DFT results

When a neutral titanium-site vacancy (site 3 of 3) in CGaTi3 [Cmmm] (supercell of 30 atoms) is calculated with DFT (r2SCAN), the electronic density of states near the Fermi level (within about 0.4 eV) is 0.649 states/eV per atom.
When Sn5Ge6Si5 [P3m1] is calculated with DFT (r2SCAN), the electronic density of states near the Fermi level (within about 0.4 eV) is 0.110 states/eV per atom.
We ran DFT (r2SCAN) on MnN [Fm-3m] (remark: not the ground state) and found that its electronic density of states near the Fermi level (within about 0.4 eV) is 0.474 states/eV per atom, its spin polarization near the Fermi level is 14.23 % and its maximum atom-resolved spin moment is 3.251 μB. As measured, MnN (θ, tetragonally distorted rocksalt, I4/mmm) has an ordered moment of 3.3 μB (for Mn, 298 K, neutron powder diffraction).
We ran DFT (r2SCAN) on a neutral aluminum-site vacancy (next to 6 Al and 6 Cr) in AlCCrTi [P-6m2] (supercell of 32 atoms) and found that its electronic density of states near the Fermi level (within about 0.4 eV) is 0.494 states/eV per atom, its spin polarization near the Fermi level is 15.30 % and its net magnetic moment of the simulation cell (spin only) is 13.91 μB.
When O substituting for C in Hf3CSb [Cmcm] (1 in 6) is calculated with hybrid DFT (HSE06), the electronic density of states near the Fermi level (within about 0.4 eV) is 0.308 states/eV per atom.
When CuIr4La2Si3 [P-4m2] is calculated with SOGGA, the electronic density of states near the Fermi level (within about 0.4 eV) is 0.515 states/eV per atom.
When Ag5Al2CuNi2 [Pm] is calculated with WC, the electronic density of states near the Fermi level (within about 0.4 eV) is 0.648 states/eV per atom, the spin polarization near the Fermi level is -26.18 %, the maximum atom-resolved spin moment is 0.359 μB and the formation energy referenced to the R3m phases of NiCu3Al and NiAg3Al is 24.04 meV per atom.
We ran DFT (PBEsol) on Ru2PtAl3 [Cmmm] and found that its electronic density of states near the Fermi level (within about 0.4 eV) is 0.367 states/eV per atom.
When a neutral Pd-on-In antisite in Pd5InGe [P4/mmm] (28-atom cell) is calculated with optB88-vdW, the electronic density of states near the Fermi level (within about 0.4 eV) is 0.479 states/eV per atom.
When Co2Np [Fd-3m] is calculated with DFT (LDA), the electronic density of states near the Fermi level (within about 0.4 eV) is 2.117 states/eV per atom, the spin polarization near the Fermi level is 41.34 % and the maximum atom-resolved spin moment is 2.090 μB. Measurements on Co2Np (Fd-3m) find an ordered moment of 0.5 μB (powder, for Np, 5 K, polarized neutron diffraction at 60 kOe).
We ran vdW-DF-cx on Al3FeIr4 [P4/mmm] and found that its electronic density of states near the Fermi level (within about 0.4 eV) is 0.659 states/eV per atom, its spin polarization near the Fermi level is -64.03 % and its maximum atom-resolved spin moment is 3.058 μB.
We ran HSE03 on Rb substituting for Ba (5-fold site) in Ba5Al6 [P-6m2] (1 in 15) and found that its electronic density of states near the Fermi level (within about 0.4 eV) is 0.568 states/eV per atom.